formula	symmetry	system	theory	remark	result	experiment
Al2BPAs2	P3m1	(0001) plane strained biaxially by +0.5%	DFT (PBEsol)	-	E_strained − E_unstrained 0.473 meV per atom; half-trace of the in-plane stress tensor (compression negative) 0.824 GPa	-
barium palladium copper phosphide Ba2PdCuP2	P-6m2	-	DFT (PBEsol)	-	electronic DOS in a window of about ±0.2 eV centered on the Fermi energy 0.297 states/eV per atom; GH 36.53 GPa; E_VRH 93.56 GPa; elastic constant C11 131.3 GPa; elastic constant C12 60.24 GPa; elastic constant C13 38.36 GPa	-
fluorite-type platinum dialuminide	-	-1.2% [001] uniaxial strain	DFT (r2SCAN)	without LO-TO splitting	top zone-centre optical mode 309 1/cm	-
LiLuC2O6	R-3	+0.8% uniaxial strain along [0001]	DFT (r2SCAN)	-	lattice parameter a 4.792 Å; lattice parameter c 15.74 Å; mass density 4.805 g/cm³; ⟨dNN⟩ 1.470 Å; minimum distance from Li to its nearest neighbors 2.182 Å; longest center-to-vertex distance in the Li coordination polyhedron 2.182 Å	-
calcium mercury copper phosphide Ca2HgCuP2	P-6m2	-	vdW-DF2	doubtful: it relaxed to a cell whose proportions differ from the given one's by over 8%	calculated band-gap energy 0.00 eV	-
alpha-stannous sulfide	Pnma	-	PBEsol on HSE06 bands + spin-orbit coupling	doubtful	hole mobility μh at 300 K (averaged over directions) 35.72 cm²/Vs	hole mobility 90 cm²/(V s) (orthorhombic, distorted NaCl, 300 K)
yttrium cobalt phosphide YCo2P2	I4/mmm	-	r2SCAN+rVV10	-	formation energy -1.08 eV/atom	-
cesium gold bromide Cs2AuBr	R3m	lattice parameters set to Cs2AuI values	RS-DDH	-	calculated band-gap energy 4.46 eV	-
ordered BeCd0.5Zn1.5Te3	P3m1	[1-100], [11-20] shear strain component = +4.5%	hybrid DFT (HSE06)	-	calculated band-gap energy 2.05 eV	-
TaMoW2 intermetallic	Fm-3m	-	DFT (r2SCAN)	without LO-TO splitting	top zone-centre optical mode 226 1/cm	-
Ag2ZnSiS3Se	Cm	-	MACE-MPA-0 (machine-learned potential)	-	bulk modulus 55 GPa	-
ScIrAg6 intermetallic	Fm-3m	-	DFT (r2SCAN)	-	electrical resistivity at 300 K 46.2 uOhm cm	-
Ca2AgIn intermetallic	P4/mmm	-	DFT (r2SCAN)	doubtful	⟨vF⟩ 5.343 10⁵ m/s	-
ordered Cs0.5Li2.5Bi	P3m1	-	hybrid DFT (HSE06)	without LO-TO splitting	top zone-centre optical mode 435 1/cm	-
VHf2S2Se4	C2	-	DFT (r2SCAN)	-	net spin moment 0.12 μB per atom	-
nickel aluminum antimonide NiAlSb	F-43m	-	DFT (r2SCAN)	-	electronic DOS in a window of about ±0.2 eV centered on the Fermi energy 0.256 states/eV per atom; ⟨vF⟩ 6.845 10⁵ m/s	-
strontium telluride Sr4Te3	R-3m	at p = 1 GPa	DFT (PBEsol)	-	volume per atom 38.2 Å^3/atom	-
zinc monoxide	-	-1% [1-100] uniaxial strain	PET-OMAD-S+D3(BJ) (machine-learned potential)	-	volume per atom 11.6 Å^3/atom	unstrained ZnO (P63mc): volume 11.90 Å³/atom (293 K, diffraction)
Hf2CrN3	Immm	-1.5% biaxial strain in the (001) plane	DFT (r2SCAN)	doubtful: two programs disagree under PBEsol	E_strained − E_unstrained 8.075 meV per atom	-
Fe6Co3SiGe2	C2/m	-	PET-OMat-S (machine-learned potential)	-	bulk modulus 160 GPa	-
ordered In0.5Ga0.5Bi	P3m1	-	AM05	-	formation energy 0.07 eV/atom	-
ordered ZnS0.8Te0.2	R3m	at p = 3 GPa	rev-vdW-DF2	-	calculated minimum vertical band gap 0.178 eV	-
RhPt2Zn intermetallic	Cmmm	(001) plane strained biaxially by -3%	HSEsol	without LO-TO splitting	top zone-centre optical mode 262 1/cm	-
CaMg2Y3Te3Se3	Cm	-	DFT (PBEsol)	-	volume per atom 25.1 Å^3/atom	-
calcium lead sulfide Ca3PbS4	P4/mmm	at p = 4 GPa	DFT (PBEsol)	-	volume per atom 22.0 Å^3/atom	-
InGaAl2P4	Amm2	-	HSEsol	-	calculated band-gap energy 2.01 eV	-
half-Heusler TaIrSn	-	-	WC	-	effective mass of electrons 0.27 m_e	-
LiCa4Ga3N6	Im-3m	-	hybrid DFT (HSE06)	-	effective mass of electrons 0.27 m_e	-
Mg2CdHgZnSe5	Cm	-	DFT (LDA)	-	volume per atom 25.7 Å^3/atom	-
ordered In0.5Ga0.5P0.5Sb0.5	R3m	-	DFT (r2SCAN)	-	volume per atom 27.4 Å^3/atom	-
WRuIrRh	Pmmm	-	hybrid DFT (HSE06)	without LO-TO splitting	top zone-centre optical mode 224 1/cm	-
silver tin lead bromide Ag2SnPbBr6	Cm	(001) plane strained biaxially by +2%	DFT (r2SCAN)	without LO-TO splitting	top zone-centre optical mode 157 1/cm	-